compound & space group & system & method & remark & result & expt. \\
\hline
romarchite (SnO) & - & 2D slab, N = 3 layers & DFT-LDA & - & cleaving energy 0.5 J m-2 & - \\
VAlC2 & P3m1 & - & GGA-PBE & - & formation energy from the elements 0.1 eV per atom & - \\
RuO2 & P42/mnm & - & SevenNet-0 (machine-learned potential) & - & mean atomic volume 11 A^3/atom & volume = 10.45 Å³/atom (diffraction) \\
AlGa5N6(10-10) surface & P31m & thickness t = 14.4 Å & PET-OMat-S (machine-learned potential) & - & surface energy γ 1.7 J m-2 & - \\
wurtzite ZnS & P63mc & (11-20) surface, 7.6 Å film & PBE+D3 & - & IP 6.2 eV & ZnS (phase not stated): ionisation energy = 7.5 eV \\
In3AlP4 & Amm2 & - & GGA-PBE & - & calculated band gap Eg 1.1 eV & In3AlP4 (alloy, P63mc): band gap = 2.05 eV (nanostructure, 300 K, cathodoluminescence) \\
Cu2Co & C2/m & - & GGA-PBE & doubtful: it includes the strain energy of another functional's geometry & formation energy from the elements 0.1 eV per atom & - \\
MoN & P63/mmc & vanadium incorporated on the Mo sublattice (site 1 of 2), 1 out of 16 & GGA-PBEsol & - & substitutional energy -1.8 eV & - \\